First-principles data

Task: estimate the PBE+D3(BJ) result for trigonal ordered InTe₀.₅Se₀.₂₅S₀.₂₅ (P3m1) (-1.5% biaxial strain parallel to (0001), zero out-of-plane strain).
Answer: calculated direct gap E$_g$,dir 0.212 eV

Task: estimate the HSE06@PBE result for La2Y2N3F3 (Pm).
Answer: calculated direct gap E$_g$,dir 3.450 eV

Task: estimate the DFT-PBEsol result for 24R-CSi ((0001)-plane biaxial strain: -1.5%).
Answer: calculated direct gap E$_g$,dir 2.684 eV
Measurements on unstrained CSi (3C, F-43m) find a smallest direct gap of 6.0 eV (298 K).

Task: estimate the hybrid DFT (HSE06) result for HfO$_8$Ti$_3$ (Cm) ([001], [010] shear strain component = +3.6%).
Answer: calculated direct gap E$_g$,dir 4.647 eV

Task: estimate the PBE0@PBE result for KO$_3$P (R3m) (2 GPa).
Answer: calculated direct gap E$_g$,dir 6.052 eV

Q: What does DFT (LDA) give for GeO$_8$Ti$_3$ (P312) (-1.5% axial strain in the [0001] direction)?
A: The calculated direct gap E$_g$,dir is 3.539 eV.

Q: What does optB88-vdW give for trigonal GeSb$_4$Te$_7$?
A: The calculated direct gap E$_g$,dir is 0.175 eV.

Q: What does HSE06@PBE give for GeSb$_4$SnTe$_8$ (P2/m) (remark: doubtful: the step to a band edge, which was taken from another method's bands, may not hold here)?
A: The calculated direct gap E$_g$,dir is 0.420 eV.

Q: What does HSE06@PBE give for AlIn$_2$N$_3$ (I$\bar{4}$m2)?
A: The calculated direct gap E$_g$,dir is 1.349 eV.

Q: What does DFT (r2SCAN) give for Al$_2$GaO$_6$Sc (R3)?
A: The calculated direct gap E$_g$,dir is 5.262 eV.

Task: estimate the GW (G0W0@PBE) result for CdF$_3$K (Pm$\bar{3}$m) (using the KZnF$_3$ cell parameters).
Answer: calculated direct gap E$_g$,dir 9.433 eV

Task: estimate the WC result for Ge3Si5 (Amm2) (+1.5% biaxial strain in the (001) plane).
Answer: calculated direct gap E$_g$,dir 0.285 eV

Q: What does PBEsol0 give for SrCdAsI (Pmm2)?
A: The calculated direct gap E$_g$,dir is 2.591 eV.

Task: estimate the DFT (LDA) result for In2GaAlO6 (Cm) (-3% biaxial strain in the (001) plane).
Answer: calculated direct gap E$_g$,dir 1.903 eV

Task: estimate the PBE0@PBE result for MoTe$_4$W (P$\bar{6}$m2) (+3% biaxial strain parallel to (0001), zero out-of-plane strain).
Answer: calculated direct gap E$_g$,dir 1.856 eV

Task: estimate the DFT (r2SCAN) result for GaMg$_3$O$_6$Sc (R3m) ([1$\bar{1}$00], [0001] shear strain component = +0.75%).
Answer: calculated direct gap E$_g$,dir 3.295 eV

Q: What does DFT (LDA) give for CSi9 (I-4) (+1.5% shear strain between [100] and [001])?
A: The calculated direct gap E$_g$,dir is 1.079 eV.

Q: What does GW (G0W0@PBEsol) give for BGaP$_2$ (P$\bar{4}$m2)?
A: The calculated direct gap E$_g$,dir is 1.379 eV.

Task: estimate the GW (G0W0@PBE) result for rocksalt ClNa (Fm$\bar{3}$m).
Answer: calculated direct gap E$_g$,dir 7.957 eV
When it is measured, the band gap is 8.97 eV.

Q: What does DFT-PBEsol give for HfS$_2$ (Fd$\bar{3}$m)?
A: The calculated direct gap E$_g$,dir is 0.409 eV.

Q: What does GW (G0W0@PBE) give for MgZn3O4 (Amm2) (+2.25% uniaxial strain along [001], other dimensions held)?
A: The calculated direct gap E$_g$,dir is 2.525 eV.
Experiment gives Mg0.25Zn0.75O (alloy, wurtzite, P63mc) a band gap of 3.8 eV (film, 300 K, optical absorption).

Q: What does HSE06@PBE give for Mo$_2$S$_6$W (Cm) (+0.75% axial strain in the [010] direction)?
A: The calculated direct gap E$_g$,dir is 1.786 eV.

Q: What does DFT (r2SCAN) give for LuAlO3 (R3m)?
A: The calculated direct gap E$_g$,dir is 4.323 eV.

Task: estimate the HSE06@PBE result for Sn2Ge2Se3Te (Pm).
Answer: calculated direct gap E$_g$,dir 0.945 eV

Q: What does HSE06@PBE give for Tl2SnCl6 (Fm-3m) (+0.8% biaxial strain in the (110) plane)?
A: The calculated direct gap E$_g$,dir is 3.733 eV.

Task: estimate the HSE06@PBE result for Ga3AlO6 (R3) (+1% biaxial strain in the (0001) plane).
Answer: calculated direct gap E$_g$,dir 4.572 eV
As measured, Al0.5Ga1.5O3 (alloy, monoclinic beta, C2/m) has a band gap of 5.15 eV (film, XPS energy loss onset).

Task: estimate the hybrid DFT (HSE06) result for CsLi$_3$O$_2$ (P$\bar{3}$m1).
Answer: calculated direct gap E$_g$,dir 3.379 eV

Q: What does DFT-PBEsol give for Ca3AlNbO7 (I4mm)?
A: The calculated direct gap E$_g$,dir is 1.048 eV.

Task: estimate the r2SCANh result for alpha-BeO$_4$S.
Answer: calculated direct gap E$_g$,dir 9.014 eV

Q: What does HSE06@PBE give for In3GaSe4 (Cm) (+1.2% uniaxial strain along [010])?
A: The calculated direct gap E$_g$,dir is 0.761 eV.

Task: estimate the DFT-PBE result for cubic O$_3$PbTi.
Answer: calculated direct gap E$_g$,dir 1.652 eV

Task: estimate the DFT-PBE result for NbO$_5$Ta (Pm).
Answer: calculated direct gap E$_g$,dir 2.499 eV